Calculated properties

At the a learned potential, on a structure that the potential relaxed and DFT didn't level, Ge (#65) shows a MLIP-relaxed volume (no DFT relaxation) of 23.56 Å³/atom, a ΔEf with both energy and relaxation from an ML potential instead of DFT of 0.059 eV per atom and a MLIP energy above competing phases (MLIP-relaxed structure, no DFT relaxation) of 59 meV per atom. In experiments on Ge (Fd-3m), the volume is 22.63 Å³/atom (298 K, diffraction).
At the a learned potential, on a structure that the potential relaxed and DFT didn't level, Tc4Cr4Mo4Si23 (#5) shows a MLIP-relaxed volume (no DFT relaxation) of 12.81 Å³/atom, a ΔEf with both energy and relaxation from an ML potential instead of DFT of -0.382 eV per atom and a MLIP energy above competing phases (MLIP-relaxed structure, no DFT relaxation) of 49 meV per atom.
At the a learned potential, on a structure that the potential relaxed and DFT didn't level, Au2Sc3Ta2N4 (P-3m1) shows a MLIP-relaxed volume (no DFT relaxation) of 12.72 Å³/atom, a ΔEf with both energy and relaxation from an ML potential instead of DFT of -1.386 eV per atom and a MLIP energy above competing phases (MLIP-relaxed structure, no DFT relaxation) of 160 meV per atom.
At the a learned potential, on a structure that the potential relaxed and DFT didn't level, Ni4SmSb2 (#140) shows a MLIP-relaxed volume (no DFT relaxation) of 16.08 Å³/atom, a ΔEf with both energy and relaxation from an ML potential instead of DFT of -0.532 eV per atom and a MLIP energy above competing phases (MLIP-relaxed structure, no DFT relaxation) of 26 meV per atom.